| crystal | symmetry | case | functional | calculated minimum vertical band gap [eV] | experiment |
|---|---|---|---|---|---|
| SnPbSSe | R3m | - | r2SCAN meta-GGA | 0.179 | - |
| OsSnSe | Pmn21 | on the lattice of OsSnS | DFT (PBE) | 0.927 | - |
| rhombohedral ScLa3O6 | R-3 | - | DFT (PBE) | 4.066 | - |
| InGaN2 | Pmn21 | - | HSE06@PBE | 1.636 | In0.5Ga0.5N (alloy, wurtzite, P63mc): band gap 1.75 eV (film, 295 K, optical absorption) |
| rhombohedral InBN2 | R3m | pressure: 10 GPa | DFT (PBEsol) | 0.853 | - |
| Ga4Se3S | P3m1 | - | GW (G₀W₀@PBE) | 1.927 | - |
| cubic RbPbI3 | Pm-3m | - | DFT (PBEsol) | 1.169 | - |
| GaSc3N4 | Pmm2 | at 2 GPa | HSE06 hybrid DFT | 2.400 | - |
| Ta2O5 | Pmm2 | +2.25% shear strain between [001] and [100] | HSE06@PBE | 4.474 | unstrained Ta2O5 (Amm2): band gap 4.0 eV (powder, diffuse reflectance) |
| rhombohedral scandium chloride (ScCl3) | R-3 | lattice parameters set to FeCl3 values | rVV10 | 3.496 | - |
| tetragonal Zr3GeO8 | I-42m | -0.8% (001) biaxial strain | HSE06@PBE | 6.254 | - |
| monoclinic SnSi3O8 | C2/m | - | GW (G₀W₀@PBEsol) | 5.326 | - |